PET-OMAD-S (machine-learned potential) predicts that SiGe (P$\bar{3}$m1) has an elastic stiffness constant C$_{44}$ of 39.11 GPa.
SevenNet-l3i5 (machine-learned potential) gives Cs$_2$AuF$_4$ (I4/mmm) an elastic stiffness constant C$_{44}$ of 6.14 GPa, a ν$_H$ of 0.361, an isotropic aggregate V$_P$ of 2.587 km/s, a transverse elastic wave velocity in the polycrystal of 1.207 km/s and a Debye temperature from elastic constants of 143.7 K.
PET-OMat-S (machine-learned potential) predicts that CdPbSTe (R3m) has an elastic stiffness constant C$_{44}$ of 14.69 GPa, a ν$_H$ of 0.354, an isotropic aggregate V$_P$ of 3.070 km/s, a transverse elastic wave velocity in the polycrystal of 1.459 km/s and a Debye temperature from elastic constants of 161.5 K.
AM05 gives titanium (Ti) (Fm$\bar{3}$m) an elastic stiffness constant C$_{44}$ of 67.28 GPa, a ν$_H$ of 0.357, an isotropic aggregate V$_P$ of 5.956 km/s, a transverse elastic wave velocity in the polycrystal of 2.805 km/s and a Debye temperature from elastic constants of 366.7 K. Experimentally, Ti (P63/mmc) has a longitudinal speed of sound of 5.99 km/s (298 K). Experimentally, Ti (phase not stated) has a transverse speed of sound of 3125 m/s, or 3.125 km/s (polycrystal, 293 K, isotropic, unbounded solid) and a Debye temperature of 420 K (mostly from low-temperature calorimetry). Experimentally, Ti (α (hcp), P63/mmc) has a Poisson's ratio of 0.33 (293 K).
MACE-MPA-0 (machine-learned potential) gives W$_2$MoN$_3$ (R32) (R32 order with 58% unlike pairs) an elastic stiffness constant C$_{44}$ of 199.7 GPa, a maximum zone-centre vibrational frequency of the computational cell of 587.6 1/cm and an energy difference ΔE with respect to the R32 arrangement having 67% dissimilar-atom pairs of -0.561 meV atom⁻¹.
PET-MAD-S 1.6+D3(BJ) (machine-learned potential) predicts that Ga4AlP5 (I-4) has an elastic stiffness constant C$_{44}$ of 64.82 GPa, a ν$_H$ of 0.248, a Vickers hardness predicted by an empirical model of 7.484 GPa, an isotropic aggregate V$_P$ of 6.215 km/s, a transverse elastic wave velocity in the polycrystal of 3.599 km/s and a Debye temperature from elastic constants of 438.2 K.
SevenNet-0 (machine-learned potential) gives HfSiC$_2$ (P6$_3$mc) an elastic stiffness constant C$_{44}$ of 59.46 GPa.
AM05 predicts that delta-titanium nitride has an elastic stiffness constant C$_{44}$ of 165.3 GPa, a ν$_H$ of 0.233, an isotropic aggregate V$_P$ of 10.13 km/s, a transverse elastic wave velocity in the polycrystal of 5.980 km/s and a Debye temperature from elastic constants of 937.9 K. In the lab, TiN (Fm-3m) shows a C44 of 170 GPa (cubic), a Poisson's ratio of 0.22 (ceramic), a longitudinal speed of sound of 9.4 km/s (Brillouin scattering), a transverse speed of sound of 5.72 km/s (Brillouin scattering) and a Debye temperature of 650 K.
PBEsol predicts that K$_4$PCl (R$\bar{3}$m) has an elastic stiffness constant C$_{44}$ of 6.29 GPa.
PBEsol predicts that B2 RuGa has an elastic stiffness constant C$_{44}$ of 125.2 GPa, a ν$_H$ of 0.304, an isotropic aggregate V$_P$ of 5.870 km/s, a transverse elastic wave velocity in the polycrystal of 3.117 km/s and a Debye temperature from elastic constants of 436.9 K.
PET-MAD-S 1.6+D3(BJ) (machine-learned potential) predicts that Ga4Te2SeS (P3m1) has an elastic stiffness constant C$_{44}$ of 10.84 GPa and a ν$_H$ of 0.234.
MACE-MPA-0 (machine-learned potential) predicts that MnCo$_3$PbGa$_3$ (R3) (remark: doubtful: it relaxed to a cell whose proportions differ from the given one's by over 8%) has an elastic stiffness constant C$_{44}$ of 48.67 GPa, a ν$_H$ of 0.351, an isotropic aggregate V$_P$ of 4.064 km/s, a transverse elastic wave velocity in the polycrystal of 1.947 km/s and a Debye temperature from elastic constants of 267.0 K.
r2SCAN gives hexagonal diamond Sn (P63/mmc) an elastic stiffness constant C$_{44}$ of 20.74 GPa, a ν$_H$ of 0.256, a Vickers hardness predicted by an empirical model of 3.852 GPa, an isotropic aggregate V$_P$ of 3.732 km/s, a transverse elastic wave velocity in the polycrystal of 2.139 km/s and a Debye temperature from elastic constants of 215.5 K. When Sn (I41/amd) is measured, the Poisson's ratio is 0.36, the Vickers hardness is 7.2 kgf/mm² (polycrystal, 99.8% Sn, cast) and the transverse speed of sound is 1.7 km/s (isotropic). When Sn (white, I41/amd) is measured, the longitudinal speed of sound is 3.3 km/s (298 K) and the Debye temperature is 195 K.
PBEsol gives rock-salt GeC (Fm-3m) an elastic stiffness constant C$_{44}$ of 136.1 GPa.
MACE-MPA-0 (machine-learned potential) predicts that Mn$_6$IrAu (P$\bar{6}$m2) has an elastic stiffness constant C$_{44}$ of 50.00 GPa, a ν$_H$ of -0.024, an isotropic aggregate V$_P$ of 3.376 km/s, a transverse elastic wave velocity in the polycrystal of 2.415 km/s and a Debye temperature from elastic constants of 333.1 K.
MACE-MPA-0 (machine-learned potential) predicts that Au2AgInSn (P-6m2) has an elastic stiffness constant C$_{44}$ of 18.40 GPa.
SevenNet-0 (machine-learned potential) gives Sr$_2$BiTaO$_6$ (R$\bar{3}$) an elastic stiffness constant C$_{44}$ of 41.17 GPa, a ν$_H$ of 0.342, an isotropic aggregate V$_P$ of 5.123 km/s, a transverse elastic wave velocity in the polycrystal of 2.510 km/s and a Debye temperature from elastic constants of 338.5 K.
MACE-MPA-0 (machine-learned potential) predicts that NiCu (P4/mmm) (on the lattice of AuCu) has an elastic stiffness constant C$_{44}$ of 47.95 GPa, a ν$_H$ of 0.198, an isotropic aggregate V$_P$ of 2.439 km/s, a transverse elastic wave velocity in the polycrystal of 1.497 km/s and a Debye temperature from elastic constants of 199.0 K.
PET-OMat-S+D3(BJ) (machine-learned potential) gives scandium(III) selenide (Sc$_2$Se$_3$) (R$\bar{3}$m) an elastic stiffness constant C$_{44}$ of 14.86 GPa and a ν$_H$ of 0.246.
SevenNet-l3i5 (machine-learned potential) predicts that ScSiGeNbO8 (I-4m2) has an elastic stiffness constant C$_{44}$ of 78.85 GPa, a ν$_H$ of 0.321, an isotropic aggregate V$_P$ of 8.436 km/s, a transverse elastic wave velocity in the polycrystal of 4.333 km/s and a Debye temperature from elastic constants of 646.0 K.
MACE-MPA-0 (machine-learned potential) gives Ta3W2Ru5 (P4/mmm) an elastic stiffness constant C$_{44}$ of 61.35 GPa.
MACE-MPA-0 (machine-learned potential) gives YTiAl2O6 (R3) an elastic stiffness constant C$_{44}$ of 83.71 GPa, a ν$_H$ of 0.304, an isotropic aggregate V$_P$ of 8.022 km/s, a transverse elastic wave velocity in the polycrystal of 4.256 km/s and a Debye temperature from elastic constants of 648.1 K.
EAM (force field) predicts that Pt$_3$Pd$_2$Ni$_2$ (R3m) has an elastic stiffness constant C$_{44}$ of 53.75 GPa.
MACE-MPA-0 (machine-learned potential) gives MnMoPAs (P3m1) (remark: not the ground state) an elastic stiffness constant C$_{44}$ of 180.9 GPa, a ν$_H$ of 0.239, an isotropic aggregate V$_P$ of 6.243 km/s, a transverse elastic wave velocity in the polycrystal of 3.658 km/s and a Debye temperature from elastic constants of 498.5 K.